DFT results

1. BaTa2O6 [Pmma]: r2SCAN shifted to the HSE06 gap refractive index at long wavelengths 2.07, electronic permittivity 4.30, refractive index at 589 nm 2.13, birefringence at long wavelengths 0.141, birefringence at 589 nm 0.166, Abbe number 28
2. YBiSe3 [R3m]: r2SCAN+rVV10 shifted to the HSE06 gap refractive index at long wavelengths 3.19, electronic permittivity 10.1, refractive index at 589 nm 3.93, birefringence at long wavelengths 0.182, birefringence at 589 nm 0.498, onset of direct absorption at 1 per μm 1.70 eV
3. K2PdF5 [P4/mmm]: r2SCAN shifted to the HSE06 gap refractive index at long wavelengths 1.83, electronic permittivity 3.35, refractive index at 589 nm 2.13, birefringence at long wavelengths 0.773, birefringence at 589 nm 1.392, onset of direct absorption at 1 per μm 2.82 eV
4. Ce(SO4)(OH) [P21/c]: r2SCAN+U shifted to the HSE06 gap refractive index at long wavelengths 1.68, electronic permittivity 2.84, refractive index at 589 nm 1.70, birefringence at long wavelengths 0.014, birefringence at 589 nm 0.015, Abbe number 79
5. C11H14O3S2 [P21]: r2SCAN+rVV10 shifted to the HSE06 gap refractive index at long wavelengths 1.74, electronic permittivity 3.04, refractive index at 589 nm 1.79, birefringence at long wavelengths 0.233, birefringence at 589 nm 0.265, Abbe number 25
6. Ca6Co5O15 [C2]: r2SCAN+U shifted to the HSE06 gap refractive index at long wavelengths 2.28, electronic permittivity 5.18, refractive index at 589 nm 2.44, birefringence at long wavelengths 0.259, birefringence at 589 nm 0.330, onset of direct absorption at 1 per μm 2.62 eV
7. GeO2 [R32]: r2SCAN shifted to the HSE06 gap refractive index at long wavelengths 1.51, electronic permittivity 2.29, refractive index at 589 nm 1.53, birefringence at long wavelengths 0.010, birefringence at 589 nm 0.009, Abbe number 51 [experiment: GeO2 (P42/mnm): electronic permittivity = 4.4 (along c); GeO2 (amorphous): refractive index = 1.6 (glass); GeO2 (hexagonal, P3121): size of the birefringence = 0.04]
8. YAgSn2Se4 [P2/m]: r2SCAN+rVV10 shifted to the HSE06 gap refractive index at long wavelengths 3.58, electronic permittivity 12.8, refractive index at 589 nm 4.88, birefringence at long wavelengths 0.203, birefringence at 589 nm 0.404, onset of direct absorption at 1 per μm 1.50 eV
9. K2MgPd2O6 [C2/m]: r2SCAN shifted to the HSE06 gap refractive index at long wavelengths 2.23, electronic permittivity 4.97, refractive index at 589 nm 2.36, birefringence at long wavelengths 0.308, birefringence at 589 nm 0.377, Abbe number 12
10. Cs3SrMg2H9 [P-3m1]: r2SCAN shifted to the HSE06 gap refractive index at long wavelengths 1.86, electronic permittivity 3.47, refractive index at 589 nm 1.92, birefringence at long wavelengths 0.002, birefringence at 589 nm 0.004, Abbe number 21
11. CeEuAgTe3 [Cmcm]: r2SCAN+rVV10 shifted to the HSE06 gap refractive index at long wavelengths 2.83, electronic permittivity 7.99, refractive index at 589 nm 2.77, birefringence at long wavelengths 0.075, birefringence at 589 nm 0.031, onset of direct absorption at 1 per μm 1.53 eV
12. CaTcCl6 [C2/m]: r2SCAN+rVV10 shifted to the HSE06 gap refractive index at long wavelengths 1.85, electronic permittivity 3.44, refractive index at 589 nm 1.92, birefringence at long wavelengths 0.070, birefringence at 589 nm 0.074, Abbe number 15
13. LiTmO2 [Pnma]: r2SCAN shifted to the HSE06 gap refractive index at long wavelengths 1.82, electronic permittivity 3.32, refractive index at 589 nm 1.85, birefringence at long wavelengths 0.063, birefringence at 589 nm 0.067, Abbe number 49
14. Sc7BBr12 [R-3]: r2SCAN+rVV10 shifted to the HSE06 gap refractive index at long wavelengths 2.97, electronic permittivity 8.83, refractive index at 589 nm 2.91, birefringence at long wavelengths 0.693, birefringence at 589 nm 1.600, onset of direct absorption at 1 per μm 0.85 eV
15. LiSr2CeTe4 [P2/m]: r2SCAN+rVV10 shifted to the HSE06 gap refractive index at long wavelengths 2.44, electronic permittivity 5.95, refractive index at 589 nm 2.65, birefringence at long wavelengths 0.074, birefringence at 589 nm 0.104, onset of direct absorption at 1 per μm 2.55 eV
16. Rb3Y2US6 [C2/m]: r2SCAN+rVV10 shifted to the HSE06 gap refractive index at long wavelengths 2.39, electronic permittivity 5.72, refractive index at 589 nm 2.01, birefringence at long wavelengths 0.339, birefringence at 589 nm 0.127, onset of direct absorption at 1 per μm 1.02 eV